First-principles data

MgCd₃S₂Se₂ [P3m1] by PBEsol => Debye temperature from elastic wave velocities 210.8 K
tungsten(IV) telluride, 2D form by r2SCAN+rVV10 => average in-plane Young's modulus Y2D 94.96 N/m
chalcopyrite beryllium silicon nitride, uniaxial strain ∥ [001]: -1.6% by PBEsol => lattice parameter a 4.072 Å, cell parameter along the c axis 8.000 Å, density 3.260 g cm⁻³, mean nearest-neighbour (NN) spacing 1.749 Å, shortest bond length from Be to its first coordination sphere 1.762 Å, d_max from Be to its first coordination shell 1.762 Å; vs measured: unstrained BeSiN2 (wurtzite, P63mc): density 3.24 g/cm³ (X-ray density)
Ti₂MoCu₃ [P3m1], 15 GPa by r2SCAN => density of states within about 0.2 eV of the Fermi energy 0.914 states/eV per atom
ordered In₀.₅Al₀.₅P [P3m1] by HSE06@PBE => theoretical electronic band gap 1.8 eV; vs measured: In0.5Al0.5P (zincblende random alloy, F-43m): smallest direct gap 2.6 eV (film, low-temperature optical absorption)
HfVN2 [R-3m] by PET-OMAD-S (machine-learned potential) => volume 10 A^3/atom
CaInAs [P-62m] by PBEsol => D(EF) 0.525 states/eV per atom
MgZn₂S₂Se [P3m1] by PET-OMAD-S (machine-learned potential) => enthalpy of formation -0.9 eV/atom
skutterudite iron triantimonide by r2SCAN => density of states within about 0.4 eV of the Fermi energy 0.367 states/eV per atom, spin polarization near EF -80.52 %, maximum spin magnetic moment on a single atom 1.266 Bohr magnetons
BiVC₂ [P6₃mc], +2.4% biaxial strain parallel to (0001) by LDA => energy relative to the unstrained structure 17.84 meV atom⁻¹, half-trace of the in-plane stress tensor (compression negative) 6.906 GPa
TaNbO₅ [Pm], uniaxial strain ∥ [001]: -1% by PBEsol => d_max from O to its first coordination shell 2.152 Å, average Poisson strain 0.407 %
LiCu₄PAs₂ [P4/mmm] by PET-OMAD-S (machine-learned potential) => B0 54 GPa